DFT results

At the r2SCAN level, cubic O3SrTi (Pm-3m, #221) shows a m*_DOS (electrons) of 2.3 mₑ, an effective density of states for electrons at T = 300 K of 8.9e+19 cm⁻³, an energy difference between the first and second conduction bands of 0.00 eV, an effective hole mass of 1.8 mₑ, a density of states effective mass of holes of 5.2 mₑ and a 300 K effective density of valence-band states NV of 3e+20 cm⁻³.

When Er2Ti3Si4 (P41212) is measured, the volume is 17.21 Å³/atom (diffraction). At the r2SCAN level, Er2Ti3Si4 (P41212) shows a volume of 17.6 Å^3/atom.

According to r2SCAN, tetragonal MgPd2Y3 (P4/mmm, #123) has a main component Vzz of the EFG tensor at Mg of 0.06 ×10²¹ V/m², a η of the EFG at Mg of 0.00, a modulus of the magnesium nuclear quadrupole coupling e²Qq/h of 0.304 MHz and a max. NQR freq. (Mg) of 0.091 MHz.

At the HSE06 level, orthorhombic AsBePSi (I212121, #24) shows a theoretical smallest direct band-gap energy Eg,dir of 1.72 eV and a theoretical electronic band gap Eg with SOC included of 1.46 eV.

At the r2SCAN level, tetragonal Al8V (I4/mmm, #139) shows a reflectance at 450 nm of 74 %, a reflectance at 550 nm of 72 %, a reflectance at 633 nm of 74 % and a reflectance at 650 nm of 74 %.

At the r2SCAN level, monoclinic Ca8In2Pt (C2/m, #12) shows an ε2 at 3 eV excluding the intraband (Drude) term of 6.0 and an ε2 at 5 eV excluding the intraband (Drude) term of 3.8.

According to r2SCAN+rVV10 shifted to the HSE06 gap, monoclinic Cm2SBr4 (C2/c, #15) has a nb(589 nm) of 2.24, a 589 nm index of refraction with vibration direction approximately normal to (100) of 2.28 and a refractive index n for 589 nm light polarised at 7° to the c axis of 2.30.

At the r2SCAN level, monoclinic Ag2F6Ge (P21/c, #14) shows a r2SCAN Eg w/o SOC of 2.65 eV.

At the r2SCAN level, hexagonal AlC2SV4 (P-6m2, #187) shows a volume of 11.6 Å^3/atom.

At the r2SCAN level, Sr2Ni4ZnGe3 (P-4m2) shows a plasma frequency of 4.23 eV, a root-mean-square Fermi velocity of 4.33 ×10⁵ m/s, an interconnect figure of merit ρλ of 12.8 ×10⁻¹⁶ Ω m², a lowest free-carrier plasma energy of 3.32 eV, an ωp,max of 4.62 eV and a ρ0λ along the best axis of 10.4 ×10⁻¹⁶ Ω m².

According to r2SCAN+rVV10, C10H14CoN4O8 (P-1) has a 2p-projected electron count per N site in the occupied bands of 3.3, an occupied N 2p band centre relative to the VBM of -5.14 eV, a 1s-projected electron count per H site in the occupied bands of 0.5 and an occupied H 1s band centre relative to the VBM of -7.46 eV.

At the r2SCAN+rVV10 level, Am2AtBr3 (P63mc) shows a m*_DOS (electrons) of 0.95 mₑ, an effective density of states for electrons at T = 300 K of 2.3e+19 cm⁻³, an energy of the next same-spin conduction band above the lowest conduction band of 0.00 eV, a spin splitting between the conduction band edges of 0.61 eV, an effective hole mass of 3.8 mₑ and a density of states effective mass of holes of 3.5 mₑ.

According to r2SCAN+rVV10, tetragonal Br7Cs2Sn2Tl (I4/mmm, #139) has an effective mass of conduction electrons within the a–b plane of 0.18 mₑ and an electron effective mass along the c axis of 10 mₑ.

At the r2SCAN+rVV10 level, monoclinic Br4ILiSn2 (C2/m, #12) shows an occupied Br 4p band centre relative to the VBM of -2.55 eV.

At the r2SCAN+rVV10 level, monoclinic NaSCN·2H2O (C2/c, #15) shows a me* of 0.67 mₑ.

According to r2SCAN, cubic InLa4Pd (F-43m, #216) has a volume of 31.4 Å^3/atom.

At the r2SCAN level, monoclinic BaCuPaS4 (P21/m, #11) shows a minimum Cu–S interatomic distance of 2.23 Å, a minimum Pa–S interatomic distance of 2.61 Å and a minimum Ba–S interatomic distance of 2.98 Å.

According to HSE06, monoclinic CoLi2Na2O6Te (C2, #5) has a largest unsigned sphere-projected magnetic moment among cobalt sites of 2.62 Bohr magnetons.

According to r2SCAN, Cu15Zn (P4/mmm) has an ε2 at 0.5 eV excluding the intraband (Drude) term of 28, an ε2 at 0.75 eV excluding the intraband (Drude) term of 7.7, an ε2 at 1 eV excluding the intraband (Drude) term of 3.4, an ε2 at 1.25 eV excluding the intraband (Drude) term of 1.8, an ε2 at 1.5 eV excluding the intraband (Drude) term of 1.1 and an ε2 at 2 eV excluding the intraband (Drude) term of 6.6.

At the r2SCAN level, cubic Mn5S8Zn (F-43m, #216) (remark: elastically unstable) shows a ρ of 3.81 g/cm3.

At the r2SCAN+rVV10 level, C16H16ClMnN2O3 (P21) shows a minimum Mn–Cl interatomic distance of 2.47 Å.

According to HSE06, Ruddlesden-Popper Co2O7Sr3 has a theoretical Eg (one spin channel) of 1.71 eV.

At the r2SCAN level, TiCoRuZn (P4mm) shows a worst-axis ρ0λ of 57.4 ×10⁻¹⁶ Ω m².

According to r2SCAN+rVV10, monoclinic C13H13NO4 (C2, #5) has an energy above the ground-state hull of 303 meV per atom, a cohesive energy (E_coh) of 4.92 eV per atom and a ρ of 1.39 g/cm3.